Simulation summary

Calculations on PbSnZr$_2$O$_6$ (P4/mmm, No. 123) with GGA-PBEsol yield a volume per atom of 14.2 Å3/atom.

With GGA-PBE, we obtain for AuCuSnBi (P3m1, No. 156) (under biaxial strain of +2% in the (11$\bar{2}$0) plane) a volume per atom of 23.3 Å3/atom.

With GGA-PBEsol, we obtain for Ag$_2$CdSnTe$_4$ (I$\bar{4}$2m, No. 121) (P = 1 GPa) a volume per atom of 32.1 Å3/atom.

Calculations on Sr3Ga (Fm-3m) with GGA-PBEsol yield a volume per atom of 36.0 Å3/atom.

Calculations on ordered Ga$_{0.25}$Al$_{0.75}$As (P$\bar{3}$m1, No. 164) (under biaxial strain of -2.4% in the (11$\bar{2}$0) plane) with GFN1-xTB (tight binding) (remark: doubtful: it relaxed to a cell whose proportions differ from the given one's by over 8%) yield a volume per atom of 17.2 Å3/atom.

Calculations on MgCdZn2O4 (Pm) (-1.6% biaxial strain in the (001) plane) with GGA-PBE yield a volume per atom of 13.2 Å3/atom.

With PET-OMat-S+D3(BJ) (machine-learned potential), we obtain for sodium lanthanum titanate (NaLaTi$_2$O$_6$) (P4/mmm, No. 123) (under biaxial strain of +1% in the (110) plane) a volume per atom of 11.9 Å3/atom.

Calculations on VNbO4 (Cmmm) with GGA-PBE yield a volume per atom of 11.2 Å3/atom.

Calculations on NiPtAg2Cu4 (P4/mmm) (-1.2% biaxial strain in the (001) plane) with GGA-PBEsol yield a volume per atom of 12.9 Å3/atom.

Calculations on LaRe$_2$SiC (Cmcm, No. 63) with PET-OMat-S (machine-learned potential) yield a volume per atom of 16.6 Å3/atom.

Calculations on ordered In$_{0.4}$Ga$_{0.4}$Al$_{0.2}$N (C222, No. 21) with GFN1-xTB (tight binding) yield a volume per atom of 14.4 Å3/atom.

With LDA, we obtain for alpha-gallium sesquioxide ([0001] axis strained uniaxially by +1%) a volume per atom of 9.6 Å3/atom. Measurements on unstrained Ga2O3 (C2/m) find a volume of 10.44 Å³/atom (273 K, diffraction).

With PET-OMat-S (machine-learned potential), we obtain for niobium(III) nitride (NbN) (P$\bar{6}$2m, No. 189) a volume per atom of 11.8 Å3/atom. When NbN (Fm-3m) is measured, the volume is 10.52 Å³/atom (diffraction).

Calculations on In3GaAlSb5 (Cm) (+1.5% biaxial strain in the (100) plane) with PET-OMat-S+D3(BJ) (machine-learned potential) yield a volume per atom of 33.1 Å3/atom.

Calculations on O3-NaScO$_2$ ([0001] axis strained uniaxially by -1.2%) with PET-MAD-S 1.6+D3(BJ) (machine-learned potential) yield a volume per atom of 11.3 Å3/atom. Experimentally, unstrained NaScO2 (R-3m) has a volume of 11.77 Å³/atom (diffraction).

With LDA, we obtain for ordered Sn$_{0.875}$Si$_{0.125}$ (P$\bar{4}$3m, No. 215) a volume per atom of 31.1 Å3/atom.

With MACE-MPA-0 (machine-learned potential), we obtain for YPdGaO$_4$ (I4mm, No. 107) a volume per atom of 12.8 Å3/atom.

With PET-OMat-S (machine-learned potential), we obtain for NiFe (C2/m, No. 12) (under biaxial strain of +1.5% in the (100) plane) a volume per atom of 11.5 Å3/atom. In the lab, unstrained NiFe (P4/mmm) shows a volume of 11.49 Å³/atom (diffraction).

With LDA, we obtain for Cu2NbN2Br (P-6m2) a volume per atom of 12.5 Å3/atom.

With GGA-PBEsol, we obtain for Sc2In2AlN5 (C2/m) a volume per atom of 11.2 Å3/atom.

With Stillinger-Weber (force field), we obtain for ordered Cd$_{0.2}$Zn$_{0.8}$S (R3m, No. 160) (under biaxial strain of -2.4% in the (0001) plane) a volume per atom of 20.2 Å3/atom.

Calculations on PtAg$_2$Cu$_3$ (Cm, No. 8) with EAM (force field) yield a volume per atom of 14.2 Å3/atom.

Calculations on Cd4SSeTe2 (Pm) (at 2 GPa) with GGA-PBEsol yield a volume per atom of 29.6 Å3/atom.

Calculations on LiWO$_3$ (R$\bar{3}$c, No. 167) with GGA-PBEsol yield a volume per atom of 10.4 Å3/atom.

Calculations on RuNiSi4 (R-3m) with WC yield a volume per atom of 14.1 Å3/atom.

Calculations on SnGeSi2O8 (Pmmm) (+2% biaxial strain in the (001) plane) with rigid-ion Morse (force field) yield a volume per atom of 9.8 Å3/atom.

Calculations on ordered W$_{0.5}$Mo$_{0.5}$Te$_2$ (P$\bar{3}$m1, No. 164) (under biaxial strain of +0.75% in the (0001) plane) with rev-vdW-DF2 yield a volume per atom of 25.7 Å3/atom.

Calculations on cadmium germanium nitride (CdGeN$_2$) (P3m1, No. 156) with PET-OMat-S (machine-learned potential) yield a volume per atom of 14.0 Å3/atom.

With PET-OMat-S (machine-learned potential), we obtain for ordered Na$_{0.5}$Li$_{0.5}$NbO$_3$ (R3, No. 146) a volume per atom of 12.6 Å3/atom.

Calculations on NiCoSi (Pnma, No. 62) with GGA-PBEsol yield a volume per atom of 10.5 Å3/atom.

With r²SCAN, we obtain for WC-type MoN (P-6m2) a volume per atom of 10.1 Å3/atom. Experiment gives MoN (P63mc) a volume of 10.01 Å³/atom (diffraction).

Calculations on Sc$_5$GaN$_6$ (C2/m, No. 12) with r²SCAN yield a volume per atom of 11.2 Å3/atom.